Computed values

tetragonal ordered Hf₀.₅Zr₀.₅B [P4/mmm] by SevenNet-0 (machine-learned potential) (remark: without LO-TO splitting) => highest phonon wavenumber at q = 0 (without LO–TO splitting) 598 1/cm
β-nickel monoaluminide by DFT-PBE (remark: without LO-TO splitting) => highest phonon wavenumber at q = 0 (without LO–TO splitting) 290 1/cm
rhombohedral Al₄NiCo₃ [R3] by EAM (force field) (remark: without LO-TO splitting) => highest phonon wavenumber at q = 0 (without LO–TO splitting) 326 1/cm
rutile stannic oxide [P4₂/mnm], biaxially strained by -1.2% in the (110) plane by DFT-PBE (remark: without LO-TO splitting) => highest phonon wavenumber at q = 0 (without LO–TO splitting) 732 1/cm; vs lab value: unstrained SnO2 (P42/mnm): highest zone-centre phonon = 781 cm⁻¹ (Raman)
CdZnSe2 [P3m1], at 6 GPa by PET-MAD-S 1.6 (machine-learned potential) (remark: without LO-TO splitting) => highest phonon wavenumber at q = 0 (without LO–TO splitting) 242 1/cm
monoclinic NiCoFe₂ [P2/m] by PET-OMat-S (machine-learned potential) (remark: without LO-TO splitting) => highest phonon wavenumber at q = 0 (without LO–TO splitting) 291 1/cm
tetragonal Li₆SiWO₈ [P-42m] by PET-OMAD-S (machine-learned potential) (remark: without LO-TO splitting) => highest phonon wavenumber at q = 0 (without LO–TO splitting) 939 1/cm
ZrTiO4 [Cmmm], -1.6% biaxial strain in the (100) plane by DFT-PBE (remark: without LO-TO splitting) => highest phonon wavenumber at q = 0 (without LO–TO splitting) 790 1/cm; vs lab value: unstrained ZrTiO4 (zirconium titanate, Zr/Ti disordered, Pbcn): highest zone-centre phonon = 790 cm⁻¹ (powder, Raman spectroscopy)
GaN [P63/mmc] by DFT (LDA) (remark: without LO-TO splitting) => highest phonon wavenumber at q = 0 (without LO–TO splitting) 617 1/cm; vs lab value: GaN (F-43m): highest zone-centre phonon = 552 cm⁻¹
germanium-IV, at 2 GPa by SevenNet-0 (machine-learned potential) (remark: without LO-TO splitting) => highest phonon wavenumber at q = 0 (without LO–TO splitting) 198 1/cm; vs lab value: Ge (diamond cubic, Fd-3m) at ambient pressure: highest zone-centre phonon = 300.5 cm⁻¹ (300 K, micro-Raman spectroscopy)
monoclinic sodium hydrogen sulfide (NaHS) [P2₁/m], sheared by +5.4% between the [001] and [010] axes by DFT-PBEsol (remark: without LO-TO splitting) => highest phonon wavenumber at q = 0 (without LO–TO splitting) 2498 1/cm
rhombohedral ordered Hg₀.₅Zn₀.₅Se₀.₅Te₀.₅ [R3m], biaxially strained by +2.4% in the (0001) plane by Stillinger-Weber (force field) (remark: without LO-TO splitting) => highest phonon wavenumber at q = 0 (without LO–TO splitting) 284 1/cm
tetragonal ordered Hf₀.₅Zr₀.₅O₂ [P-4m2], sheared by +2.4% between the [001] and [110] axes by DFT-PBEsol (remark: without LO-TO splitting) => highest phonon wavenumber at q = 0 (without LO–TO splitting) 657 1/cm
rhombohedral ordered YSc₀.₅Al₀.₅N₂ [R-3m] by PET-OMAD-S (machine-learned potential) (remark: without LO-TO splitting) => highest phonon wavenumber at q = 0 (without LO–TO splitting) 653 1/cm
orthorhombic SnNi₂Au [Amm2] by MACE-MPA-0 (machine-learned potential) (remark: without LO-TO splitting) => highest phonon wavenumber at q = 0 (without LO–TO splitting) 193 1/cm
cubic SnZrBa₂O₆ [Fm-3m] by DFT (LDA) (remark: without LO-TO splitting) => highest phonon wavenumber at q = 0 (without LO–TO splitting) 786 1/cm
Al2Cu [P-3m1], +1% biaxial strain in the (0001) plane by EAM (force field) (remark: without LO-TO splitting) => highest phonon wavenumber at q = 0 (without LO–TO splitting) 327 1/cm
tetragonal TaLi₂PO₆ [P4/m] by PET-OMAD-S (machine-learned potential) (remark: without LO-TO splitting) => highest phonon wavenumber at q = 0 (without LO–TO splitting) 950 1/cm
tetragonal TiAg₄S₄ [I-42m] by MACE-MPA-0 (machine-learned potential) (remark: without LO-TO splitting) => highest phonon wavenumber at q = 0 (without LO–TO splitting) 345 1/cm
1T-platinum diselenide by rev-vdW-DF2 (remark: without LO-TO splitting) => highest phonon wavenumber at q = 0 (without LO–TO splitting) 219 1/cm
orthorhombic ZnHg₂Te₃ [Imm2], (010) in-plane biaxial strain of +1.5%, no out-of-plane cell relaxation by DFT (LDA) (remark: without LO-TO splitting) => highest phonon wavenumber at q = 0 (without LO–TO splitting) 173 1/cm
In2Ga2N3As [Pmm2] by PET-MAD-S 1.6 (machine-learned potential) (remark: without LO-TO splitting) => highest phonon wavenumber at q = 0 (without LO–TO splitting) 548 1/cm
wurtzite ZnS [P63mc] by DFT-PBEsol (remark: without LO-TO splitting) => highest phonon wavenumber at q = 0 (without LO–TO splitting) 336 1/cm; vs lab value: ZnS (F-43m): highest zone-centre phonon = 277.5 cm⁻¹ (16 K, Raman scattering)
trigonal Al₂YN₃ [P-3m1] by PET-MAD-S 1.6+D3(BJ) (machine-learned potential) (remark: without LO-TO splitting) => highest phonon wavenumber at q = 0 (without LO–TO splitting) 762 1/cm